Formula	Symmetry	Case	Theory	Computed band gap [eV]	measured
Ni3Sr2	-	(110) surface slab, ≈9 Å thick, Sr → Ca substitution at the outermost Sr sites	r2SCAN	0.00	-
PbSnO3 (lead metastannate)	R3c	-	PBEsol	1.56	PbSnO3 (Fd-3m): band gap 2.8 eV (powder, UV-vis diffuse reflectance)